Calculated properties

formula  symmetry  system  theory  remark  largest spin moment on one atom [μB]  experiment
hexagonal Gd2O2S  P-3m1  -  PBEsol  -  6.777  ordered moment 6.78 μB (powder, for Gd, 1.8 K, magnetisation plateau above 12 T)
BiClMn2  P3m1, no. 156  at 6 GPa  AM05  -  3.678  -
Al9EuFe3  C2/m, no. 12  -  PBE+U  -  6.680  -
Al2GdO6Yb  P-3m1, no. 164  at 10 GPa  PBEsol  4f moments left out  6.761  -
AlEuInO4  C2, no. 5  -  PBE+U  -  6.740  -
FeHf2NaO6  Amm2, no. 38  -  r2SCAN  not the ground state  3.688  -
NiO3Zr  R3c, no. 161  -  r2SCAN  -  1.608  -
Bi12Cr4Na  Immm, no. 71  -  PBE  -  3.110  -
O8TaTi3  Immm, no. 71  -  r2SCAN  -  0.349  -
Co16Ge7Ti6  Fm-3m, no. 225  -  PBE  -  0.000  -
VSnSb  Fddd  -  PBE  -  0.000  -
CoCrF7Sr  C2, no. 5  -  r2SCAN  -  2.860  -